First-principles data

- trigonal HgLaNaBr6 in P312, no. 149, pressurized to 1 GPa: HSEsol theoretical smallest valence-to-conduction band gap at the same k-point 3.417 eV
- orthorhombic MgCa4Te5 in Immm, no. 71, (001)-plane biaxial strain: +2%: HISS theoretical smallest valence-to-conduction band gap at the same k-point 2.837 eV
- trigonal Zn3Hg2MgS6 in P3m1, no. 156, pressurized to 0.5 GPa: PBEsol+U theoretical smallest valence-to-conduction band gap at the same k-point 0.802 eV
- rhombohedral ZnBeSeTe in R3m, no. 160, [1-100] axis strained uniaxially by +4.5%: DSH theoretical smallest valence-to-conduction band gap at the same k-point 2.468 eV
- tetragonal Y2SiMoO8 in I-4, no. 82, (001)-plane biaxial strain: -1.2%: r²SCAN+D3(BJ)-ATM theoretical smallest valence-to-conduction band gap at the same k-point 2.835 eV
- CsTlSnCl5Br in Imm2: HSE06 hybrid DFT theoretical smallest valence-to-conduction band gap at the same k-point 3.653 eV
- wolframite-type MgMoO4 in P2/c, at 2 GPa: HSE06 hybrid DFT theoretical smallest valence-to-conduction band gap at the same k-point 4.114 eV [experimental value: MgMoO4 (C2/m) at ambient pressure: band gap 4.97 eV (single crystal, optical absorption edge)]
- SiSn in P-6m2: rMS-RPBEl theoretical smallest valence-to-conduction band gap at the same k-point 0.362 eV
- GaB2NAs2 in P3m1: HSE06 hybrid DFT theoretical smallest valence-to-conduction band gap at the same k-point 0.872 eV
- MgCu2In2S5 in Cm: HSE06 hybrid DFT theoretical smallest valence-to-conduction band gap at the same k-point 1.309 eV
- triclinic ordered Cs0.5K0.5SbS0.5Se1.5 in P1, no. 1: HSE06 hybrid DFT theoretical smallest valence-to-conduction band gap at the same k-point 2.361 eV
- rhombohedral GaBP2 in R3m, no. 160, [1-100] axis strained uniaxially by +1.5%: HSE03 theoretical smallest valence-to-conduction band gap at the same k-point 1.755 eV
- chalcopyrite silver gallium selenide, pressurized to 6 GPa: r2SCAN meta-GGA theoretical smallest valence-to-conduction band gap at the same k-point 1.105 eV [experimental value: AgGaSe2 (I-42d) at ambient pressure: band gap 1.83 eV (direct)]
- tetragonal ordered Ga0.2Al0.8Sb in I-4m2, no. 119: TPSS theoretical smallest valence-to-conduction band gap at the same k-point 0.978 eV [experimental value: Ga0.2Al0.8Sb (alloy, F-43m): band gap 1.49 eV (300 K, cast ingot, p-type 8.6e17 to 2.8e18 cm-3, optical)]
- orthorhombic InNa4I5 in Immm, no. 71: B3PW91 theoretical smallest valence-to-conduction band gap at the same k-point 3.462 eV
- rhombohedral In7PAs6 in R3m, no. 160, [11-20] axis strained uniaxially by +1%: HISS theoretical smallest valence-to-conduction band gap at the same k-point 0.862 eV, energy relative to the unstrained structure 0.795 meV per atom, stress along the uniaxial loading direction (positive for tension) 0.922 GPa
- orthorhombic B3AlP3As in Amm2, no. 38, pressurized to 4.5 GPa: HSE12 theoretical smallest valence-to-conduction band gap at the same k-point 0.956 eV
- trigonal AgLaMgP2 in P3m1, no. 156, in the MgLaAuP2 lattice: HSE06 hybrid DFT theoretical smallest valence-to-conduction band gap at the same k-point 2.028 eV
- trigonal TiCsO6Br in P312, no. 149: QSGW theoretical smallest valence-to-conduction band gap at the same k-point 4.635 eV
- Ca2Ta2O7 in P-1: HSE06 hybrid DFT theoretical smallest valence-to-conduction band gap at the same k-point 5.922 eV
- ZrS2 in R-3m: HSE06+D3(BJ) theoretical smallest valence-to-conduction band gap at the same k-point 2.487 eV
- trigonal ordered Cs0.5K0.5Se0.5S0.5 in P3m1, no. 156: HSE06 hybrid DFT theoretical smallest valence-to-conduction band gap at the same k-point 2.368 eV
- monoclinic HgAg2GeSe3Te in Cm, no. 8, pressurized to 2 GPa: HSE12 theoretical smallest valence-to-conduction band gap at the same k-point 0.801 eV
- rhombohedral Au3Na2KSbP in R3m, no. 160, (0001) biaxial strain, ε_∥ = +1.6%, ε_⊥ = 0: HSE06 hybrid DFT theoretical smallest valence-to-conduction band gap at the same k-point 1.092 eV, energy relative to the unstrained structure 2.408 meV per atom, mean in-plane stress σ_∥ (positive = tensile) 0.895 GPa
- ZrAuIn in F-43m, -2.25% biaxial strain in the (111) plane: HSE06 hybrid DFT theoretical smallest valence-to-conduction band gap at the same k-point 0.749 eV
- orthorhombic AgMgCsSe2 in Cmme, no. 67: HSE06 hybrid DFT theoretical smallest valence-to-conduction band gap at the same k-point 3.066 eV
- orthorhombic MoLuN3 in Ama2, no. 40: HSE06 hybrid DFT theoretical smallest valence-to-conduction band gap at the same k-point 2.497 eV
- orthorhombic ordered Ga0.75Al0.25Sb in Amm2, no. 38, [001] axis strained uniaxially by +1.2%: DFT-LDA theoretical smallest valence-to-conduction band gap at the same k-point 0.224 eV
- rhombohedral LaKSeTe in R3m, no. 160: TASK theoretical smallest valence-to-conduction band gap at the same k-point 3.478 eV
- tetragonal HgSr2P2 in I4/mmm, no. 139: r²SCAN0 theoretical smallest valence-to-conduction band gap at the same k-point 2.583 eV
- monoclinic ordered Al0.5Sc0.5N in C2/m, no. 12, (100)-plane biaxial strain: -3%: r2SCAN meta-GGA theoretical smallest valence-to-conduction band gap at the same k-point 1.453 eV
- S in Cmme, at 2 GPa: DFT-LDA theoretical smallest valence-to-conduction band gap at the same k-point 0.580 eV